First-principles data

Within r²SCAN, Nb5N6 (P6_3/mcm) (+2% biaxial strain parallel to (11-20), zero out-of-plane strain) is found to have a mean distance to the closest neighbouring atom of 2.165 angstrom, a shortest bond length from Nb to its first coordination sphere of 2.149 angstrom and a largest Nb–ligand distance in the first coordination shell of 2.230 angstrom.
Within PW91, FeNaAs (P4/nmm) is found to have a net magnetization of 0.0 μ_B/atom.
Cd2SSe (R3m) was studied in PET-OMAD-S (machine-learned potential), where its Voigt–Reuss–Hill shear modulus equals 15.24 GPa, its VRH Young's modulus equals 41.86 GPa, its C11 equals 80.52 GPa, its C12 equals 44.21 GPa, its C13 equals 39.85 GPa and its C33 equals 86.38 GPa.
Hf3ZrO8 (Amm2) (-0.8% uniaxial strain along [010]) was studied in PET-OMAD-S (machine-learned potential), where its V/N equals 11 Å³/atom.
In3GaP4 (R3m) (+2% uniaxial strain along [0001]) was studied in PET-OMat-S (machine-learned potential), where its V/N equals 25 Å³/atom.
Ga5As3Sb2 (R3m) was studied in SevenNet-0 (machine-learned potential), where its V/N equals 26 Å³/atom.
LiGaSiO4 (C2/m) (at 8 GPa) was studied in GGA-PBEsol, where its V/N equals 9 Å³/atom. Measurements on LiGaSiO4 (R3) at ambient pressure find a volume of 11.64 Å³/atom (diffraction).
Zr2HfSr3O9 (P4/mmm) was studied in SevenNet-l3i5 (machine-learned potential) (remark: without LO-TO splitting), where its ω_max(Γ) equals 749 cm^-1.
Cu3Cr4LaO12 (Immm) was studied in r²SCAN, where its highest spin magnetic moment among all atomic sites equals 2.650 μ_B. In experiments on Cu3Cr4LaO12 (Im-3), the ordered moment is 1.6 μB (for Cr, 5 K, neutron powder diffraction).
Within r²SCAN, Si2GeSn (R3m) (ε_[1-100] = +1.6%, uniaxial) is found to have a V/N of 24 Å³/atom.
W2Ta5C7 (R-3m) was studied in GGA-PBE, where its V/N equals 11 Å³/atom.
Within PET-OMAD-S (machine-learned potential), Sn2SbTaO6 (P4/mmm) (at p = 8 GPa) is found to have a V/N of 13 Å³/atom.
AlAg2Ir2As (P4mm) was studied in SCAN, where its DOS within ~0.2 eV of E_F equals 0.185 states/eV per atom.
Within PET-OMAD-S (machine-learned potential), SnCdAs2 (Aem2) is found to have a formation enthalpy of -0.1 eV/atom. In experiments on SnCdAs2 (I-42d), the formation enthalpy is -60.7 kJ/mol.
Within GGA-PBE, WMoScCsO8 (P3m1) is found to have a V/N of 21 Å³/atom.
TiZrPb2O6 (Pmm2) ((010) biaxial strain, ε = +1.5%) was studied in DFT-LDA, where its V/N equals 13 Å³/atom.